## Mg15V2O18 [C2/m]
r2SCAN+U results
remark: the magnetic order is undecided
largest atomic moment: 1.51 μB
magnetisation: 0.00 T
lead of parallel spins over the best other order: 0.0 meV per magnetic atom

## Zr6Ni7Sn6 [C222]
r2SCAN results
remark: the magnetic order is undecided
largest atomic moment: 0.09 μB
magnetisation: 0.00 T
size of the spin polarisation at Fermi level: 44 %
lead of parallel spins over the best other order: 1 meV per magnetic atom

## Li3Pr4InMo8O32 [C2]
r2SCANh results
remark: 4f moments left out
largest atomic moment: 0.42 μB
magnetisation: 0.00 T
lead of parallel spins over the best other order: -4 meV per magnetic atom

## NaLi4CuCo3Si3O12 [Pc]
r2SCAN+U results
largest atomic moment: 2.52 μB
magnetisation: 0.00 T
lead of parallel spins over the best other order: -3 meV per magnetic atom

## Na6SiO4(O2)2 [P21/m]
r2SCAN results
remark: the magnetic order is undecided
largest atomic moment: 0.31 μB
magnetisation: 0.11 T
lead of parallel spins over the best other order: 0.0 meV per magnetic atom

## CsCr<sub>6</sub>Te<sub>8</sub> [P-3]
r2SCAN results
largest atomic moment: 3.55 μB
magnetisation: 0.60 T
size of the spin polarisation at Fermi level: 100 %
lead of parallel spins over the best other order: 72 meV per magnetic atom

## CoMn<sub>3</sub>MoN<sub>5</sub> [Pnma]
r2SCAN results
largest atomic moment: 3.30 μB
magnetisation: 0.00 T
size of the spin polarisation at Fermi level: 0.00 %
lead of parallel spins over the best other order: -102 meV per magnetic atom

## MgV<sub>10</sub>Cu<sub>7</sub> [C2/m]
r2SCAN results
largest atomic moment: 1.59 μB
magnetisation: 0.01 T
size of the spin polarisation at Fermi level: 0.00 %

## Ni3PdPt6B [Cmcm]
r2SCAN results
largest atomic moment: 1.05 μB
magnetisation: 0.33 T
size of the spin polarisation at Fermi level: 41 %
lead of parallel spins over the best other order: 10 meV per magnetic atom

## MnTi<sub>4</sub>O<sub>10</sub> [I4<sub>1</sub>/a]
r2SCAN+U results
largest atomic moment: 2.57 μB
magnetisation: 0.00 T
lead of parallel spins over the best other order: -1 meV per magnetic atom

## orthorhombic HoCo2In [Pmma]
r2SCAN results
remark: 4f moments left out; the magnetic order is undecided
largest atomic moment: 1.89 μB
magnetisation: 0.00 T
size of the spin polarisation at Fermi level: 0.00 %
lead of parallel spins over the best other order: -2 meV per magnetic atom

## NiRh<sub>8</sub> [I4/mmm]
r2SCAN results
largest atomic moment: 0.76 μB
magnetisation: 0.00 T
size of the spin polarisation at Fermi level: 0.00 %
lead of parallel spins over the best other order: -14 meV per magnetic atom

## NbBr2 [I4/m]
optB86b-vdW results
remark: the magnetic order is undecided
largest atomic moment: 0.25 μB
magnetisation: 0.04 T
size of the spin polarisation at Fermi level: 2 %
lead of parallel spins over the best other order: 0.0 meV per magnetic atom

## Cu<sub>5</sub>O<sub>4</sub>(O<sub>2</sub>) [P-1]
r2SCAN+U+rVV10 results
largest atomic moment: 0.66 μB
magnetisation: 0.00 T
lead of parallel spins over the best other order: -59 meV per magnetic atom

## YFe11Si [P4/nmm]
r2SCAN results
largest atomic moment: 2.83 μB
magnetisation: 1.94 T
size of the spin polarisation at Fermi level: 42 %
lead of parallel spins over the best other order: 45 meV per magnetic atom

## CuV<sub>3</sub>N<sub>2</sub> [P-6m2]
r2SCAN results
largest atomic moment: 0.88 μB
magnetisation: 0.00 T
size of the spin polarisation at Fermi level: 0.00 %
lead of parallel spins over the best other order: -24 meV per magnetic atom

## MgCo3Al8O16 [P-4m2]
r2SCAN+U results
largest atomic moment: 2.49 μB
magnetisation: 0.00 T
lead of parallel spins over the best other order: -8 meV per magnetic atom

## Sr2NiO4 [I4/mmm]
r2SCAN+U results
largest atomic moment: 0.85 μB
magnetisation: 0.00 T
size of the spin polarisation at Fermi level: 100 %
lead of parallel spins over the best other order: 9 meV per magnetic atom

## Na<sub>2</sub>NbF<sub>6</sub> [P-31m]
r2SCAN results
largest atomic moment: 0.49 μB
magnetisation: 0.00 T
lead of parallel spins over the best other order: -2 meV per magnetic atom

## Na4Mn11O24 [C2/m]
r2SCAN+U results
remark: the magnetic order is undecided
largest atomic moment: 2.70 μB
magnetisation: 0.80 T
lead of parallel spins over the best other order: 0.0 meV per magnetic atom

## NaSr2Co8Al8 [P4/mmm]
r2SCAN results
largest atomic moment: 0.78 μB
magnetisation: 0.00 T
size of the spin polarisation at Fermi level: 0.00 %
lead of parallel spins over the best other order: -13 meV per magnetic atom

## Fe<sub>5</sub>Al<sub>8</sub> [I-43m]
r2SCAN results
largest atomic moment: 2.39 μB
magnetisation: 0.00 T
size of the spin polarisation at Fermi level: 0.00 %
lead of parallel spins over the best other order: -31 meV per magnetic atom

## Co<sub>2</sub>B [I4/mcm]
r2SCAN results
largest atomic moment: 1.43 μB
size of the spin polarisation at Fermi level: 46 %
lead of parallel spins over the best other order: 46 meV per magnetic atom
experimental value: ordered moment 0.81 μB (single crystal, for Co, magnetometry)

## CsMnSe<sub>2</sub> [C2/c]
r2SCAN+rVV10 results
largest atomic moment: 3.49 μB
magnetisation: 0.00 T
lead of parallel spins over the best other order: -87 meV per magnetic atom